DFT results

Formula	Symmetry	System	experiment	Method	Remark	Atomic volume [A^3/atom]
Ca₂OSe	#122	-	-	PET-OMat-S (machine-learned potential)	-	22.4
Mg2Zn4Se3S2Te	P1	-	-	r2SCAN+SOC	-	23.7
V₄In₂CO	#164	-	-	WC	-	13.3
V₅Pt	#65	-	-	HISS	-	13.0
GeO2	C2/m	-	GeO2 (P42/mnm): volume 9.26 Å³/atom (diffraction)	SevenNet-0 (machine-learned potential)	-	10.3
MoCu	#59	-	-	PET-MAD-S 1.6 (machine-learned potential)	-	14.0
B7N5P2	I-4m2	-	-	r²SCAN	-	7.4
zinc (Zn)	#12	-	Zn (P63/mmc): volume 15.21 Å³/atom (diffraction)	HISS	-	15.0
TaCu₅	#189	-	-	HSE06	-	12.9
NbTe₂Br₂	#2	-	-	rVV10	-	30.1
BaCdO₂	#152	-	BaCdO2 (Pnma): volume 16.86 Å³/atom (diffraction)	GGA-PBEsol	-	19.2
HfGeO4	I41/amd	-	HfGeO4 (I41/a): volume 10.34 Å³/atom (diffraction)	LDA	-	11.3
VMnGa	I4mm	-	-	SCAN+rVV10	-	12.3
HfTiMnCo	#99	-	-	PET-OMat-S (machine-learned potential)	-	14.4
Ba₂Ga₃Si	#191	-1% (112̄0) biaxial strain	-	PET-OMat-S (machine-learned potential)	-	28.0
SnPbGe₃Si₃	#6	-	-	r²SCAN	-	24.9
Na2MgSnSe4	I-4	at 1 GPa	-	optB86b-vdW	doubtful: it relaxed to a cell whose proportions differ from the given one's by over 8%	27.2
Sr8RuPt3	Pm-3m	-	-	r²SCAN	-	32.9
Cd₄STe₃	#156	-	-	r²SCAN	-	32.7
HfIr2Si2	I4/mmm	-	-	GGA-PBEsol	-	15.2
Pd₈SiGe₃	#107	-	-	PET-OMat-S (machine-learned potential)	-	15.6
InGaPAs	#156	-1.6% (101̄0) biaxial strain	-	PET-OMAD-S (machine-learned potential)	-	23.6
Rb₄HFBr₂	#10	-	-	r²SCAN	-	32.3
In₅P₂AsNSb	#8	-	-	PET-OMat-S (machine-learned potential)	-	26.2
GaAl3N3Sb	Cm	-	-	TM	-	15.5
BaAgCl₆	#166	-	-	PET-MAD-S 1.6 (machine-learned potential)	-	26.3
Ga₄P₃As	#156	-0.5% (112̄0) biaxial strain	-	r²SCAN	-	20.7
TaVTi4Ga2	I4/mmm	-2% biaxial strain in the (001) plane	-	r²SCAN	-	16.0
Rb₂HOCl	#11	-	-	HSE06	-	25.0
NaICl₂	#15	-1% (001) biaxial strain	-	GGA-PBEsol	-	29.6
SrPdF₆	#225	+3% (001) biaxial strain	-	mBEEF	-	21.1
β-mercury sulfide	#216	under uniaxial strain of -1% in the [001] direction	unstrained HgS (F-43m): volume 25.05 Å³/atom (diffraction)	PET-MAD-S 1.6+D3(BJ) (machine-learned potential)	-	25.7